Rb2KCrF6 (Fm-3m)
functional: DFT (r2SCAN)
V/N: 17 Å³/atom
experimental value: volume = 17.14 Å³/atom (diffraction)